Simulation summary

crystal, symmetry, theory, calculated band gap [eV], measured
Sr3Cu2Sc2O5S2, I4/mmm, r2SCAN0, 4.17, "band gap 3.11 eV (powder, diffuse reflectance)"